Calculated properties

Compound; Space group; System; Theory; Average volume per atom [Å³ per atom]; experiment
ordered Sr0.5Ca1.5Ga; P4mm; -; PBEsol; 30.5; -
Ba4Pd4TeSe3; Imm2; -; PBEsol; 25.5; -
HfAg2; P6/mmm; -; TM; 17.9; -
TeSeO6; R-3; +2.4% uniaxial strain along [0001]; r²SCAN+D3(BJ)-ATM; 10.4; -
ordered MgS0.75Te0.25; R3m; -; LDA+U; 24.3; -
SrMg3SnN4; Cm; -; PET-OMat-S (machine-learned potential); 14.5; -
Ba2Mg2Al5Ga; C222; -; HSE06; 24.9; -
Hf2TaZr3N6; R32; -; PBEsol; 11.4; -
Sr6SeSTe4; C2/m; -; vdW-DF-cx; 33.6; -
PtLiAgSb; F-43m; -; vdW-DF3-opt2; 17.2; -
BiTaO4; I41/a; -; PBEsol; 13.2; BiTaO4 (Pnna): volume 13.72 Å³/atom (diffraction)
Mg5TiAl2; C222; -; PBEsol; 19.5; -
Cs2MoOBr5; I4mm; -; HSE06; 36.3; -
CeRuAsO; P4/nmm; -; PET-OMat-S (machine-learned potential); 17.0; -
RbKAu2SeS; Amm2; -0.5% (001) biaxial strain; PBEsol; 29.3; -
Nb3Al5; Cmmm; -; PET-OMAD-S (machine-learned potential); 16.1; -